Computed values

Crystal; Symmetry; System; experiment; Functional; Remark; Result
Mo4AuC2As; P-6m2; -; -; PET-OMat-S (machine-learned potential); without LO-TO splitting; highest phonon wavenumber at q = 0 (without LO–TO splitting) 616 cm^-1
HgTe; P3221, #154; (11-20) in-plane biaxial strain of +2%; HgTe (zinc blende, F-43m): highest zone-centre phonon 116 cm⁻¹ (film, 1.5 K, resonant Raman scattering); r²SCAN; without LO-TO splitting; highest phonon wavenumber at q = 0 (without LO–TO splitting) 179 cm^-1
GaNbO4; C2/m; +1.5% biaxial strain in the (010) plane; -; PBEsol; -; frequency of the lowest Γ-point optical mode (negative values denote imaginary frequencies) 113.9 cm^-1
MgScIrGe; F-43m; -; -; PET-OMat-S (machine-learned potential); -; "frequency of the lowest Γ-point optical mode (negative values denote imaginary frequencies) 109.4 cm^-1; direction-averaged lattice contribution to the thermal conductivity at 300 K 1.958 W/m·K; average lattice thermal conductivity of the isotopically pure crystal at 300 K 1.970 W/m·K"
NaSr2O6I; R-3, #148; -; -; r²SCAN; -; "frequency of the lowest Γ-point optical mode (negative values denote imaginary frequencies) 38.00 cm^-1; relative permittivity εr (electronic contribution, averaged over directions) 3.183; directionally averaged long-wavelength refractive index 1.784; birefringence Δn (ne − no) -0.004"
NaS; P-1, #2; lattice parameters set to NaSe values; unstrained NaS (P63/mmc): highest zone-centre phonon 450 cm⁻¹ (powder, Raman); r²SCAN; without LO-TO splitting; highest phonon wavenumber at q = 0 (without LO–TO splitting) 445 cm^-1
CsRbTe; F-43m, #216; -; -; r²SCAN+D3(BJ)-ATM; -; "relative permittivity εr (electronic contribution, averaged over directions) 3.270; directionally averaged long-wavelength refractive index 1.808; birefringence Δn (ne − no) 0.000"
ZrNiAgAl; P-3m1, #164; -; -; PET-OMat-S (machine-learned potential); -; E_form -0.38 eV/atom
InGaSe2; Pmn21; -; -; LDA; -; "reciprocal of the direction-averaged inverse hole effective mass 0.353 m₀; G_VRH 25.45 GPa; E_Hill 63.24 GPa; Poisson's ratio (Voigt–Reuss–Hill average) 0.242; polycrystalline longitudinal sound velocity 3.457 km s⁻¹"
ilmenite-type ZnTiO3; -; ε = +2.25% along [0001], all other strain components zero; unstrained ZnTiO3 (R-3): static permittivity 19 (microwave dielectric resonator); PBEsol; -; ε(0) 28.2
ordered LaHg0.75Zn0.25; P4/mmm, #123; 8 GPa; -; PET-OMat-S (machine-learned potential); without LO-TO splitting; highest phonon wavenumber at q = 0 (without LO–TO splitting) 141 cm^-1
baddeleyite TiO2; -; -; -; r²SCAN; -; average distance from the Ti site to its 7 nearest neighbors 2.026 Å